Simulation summary

tetragonal zircon BiVO4 [I41/amd], Mo on V's site by r2SCAN with HSE06 band edges (remark: further charges may be stable) => 0–0 transition energy for hole capture starting from charge state 0 3.06 eV, Franck–Condon relaxation energy on hole trapping by the 0 charge state 1.02 eV, mean phonon energy E$_{ph}$ for capture of a hole by the 0 charge state 86 meV, S (Huang–Rhys, lower bound) for h⁺ capture at q = 0 11.8, classical activation energy for non-radiative capture of a hole by the defect with charge 0 1.02 eV, peak emission energy E$_{em}$ for hole capture at charge 0 (if radiative) 2.04 eV
orthorhombic SnBa$_2$ [No. 62], Ba self-interstitial, under the most favorable growth conditions for the defect by r2SCAN with HSE06 band edges => charge-state +2 formation energy (E$_F$ at the VB maximum) 0.88 eV, charge-state +1 formation energy (E$_F$ at the VB maximum) 1.23 eV, charge-state 0 formation energy (E$_F$ at the VB maximum) 1.59 eV
monoclinic VSnAgO$_5$ [No. 15], (100) surface plane, O-terminated, with O and AgSnVO beneath by r²SCAN => offset of occupied surface levels above the VB edge 0.25 eV, mean of the two principal surface stresses (tension positive) 0.8 N/m
AlN (aluminum nitride), Ge replacing Al, under the most favorable growth conditions for the defect by r2SCAN with HSE06 band edges => charge-state +1 formation energy (E$_F$ at the VB maximum) -1.93 eV, charge-state -1 formation energy (E$_F$ at the VB maximum) 7.65 eV, charge-state -2 formation energy (E$_F$ at the VB maximum) 13.56 eV, charge-state -3 formation energy (E$_F$ at the VB maximum) 19.64 eV
monoclinic hafnium oxide [No. 14], Mg in an interstitial position by r2SCAN with HSE06 band edges (remark: further charges may be stable) => 0–0 transition energy for hole capture starting from charge state +1 4.82 eV, Franck–Condon relaxation energy on hole trapping by the +1 charge state 0.89 eV, mean phonon energy E$_{ph}$ for capture of a hole by the +1 charge state 67 meV, S (Huang–Rhys, lower bound) for h⁺ capture at q = +1 13.3, classical activation energy for non-radiative capture of a hole by the defect with charge +1 4.33 eV, peak emission energy E$_{em}$ for hole capture at charge +1 (if radiative) 3.93 eV
orthorhombic GaMg$_2$SbN$_4$ [No. 31], Ga vacancy, chemical potential limit: equilibrium with host decomposition phases by r2SCAN with HSE06 band edges (remark: further charges may be stable) => charge-state +1 formation energy (E$_F$ at the VB maximum) 3.37 eV, charge-state 0 formation energy (E$_F$ at the VB maximum) 5.43 eV, charge-state -1 formation energy (E$_F$ at the VB maximum) 7.11 eV, charge-state -2 formation energy (E$_F$ at the VB maximum) 9.99 eV, charge-state -3 formation energy (E$_F$ at the VB maximum) 12.57 eV
orthorhombic ZnAuCa$_2$ [No. 38], (011) surface plane, terminated by a half layer of Ca, with Zn beneath by r²SCAN => workfunction 3.01 eV
tetragonal Ga$_2$BiS$_4$ [No. 126], Ga vacancy, Wyckoff 4d, x = 0.25, y = 0.75, z = 0 by r2SCAN with HSE06 band edges (remark: further charges may be stable) => emission bandwidth at room temperature for hole capture by a center of charge -2 0.59 eV
SrS2 [I4/mcm], (100) surface, ending in half a plane of Sr over S, from the bulk band edges by HSE => EA 1.81 eV
monoclinic IrBiO$_4$ [No. 14], (001) surface plane, O-terminated, with Bi beneath by r²SCAN => local magnetic moment of the topmost Ir atoms 0.52 μB
Magnéli phase V$_5$O$_9$ by r²SCAN => formation energy per atom -2.67 eV atom⁻¹ [experiment: formation enthalpy -3393 kJ/mol, or -2.512 eV/atom (powder, 298.15 K, combustion calorimetry)]
orthorhombic InCo$_2$Y$_2$ [No. 65], (010) surface plane, terminated by a half layer of In, with Y beneath by r²SCAN => change in distance of the outermost In atoms from the slab midplane on relaxation -0.17 Å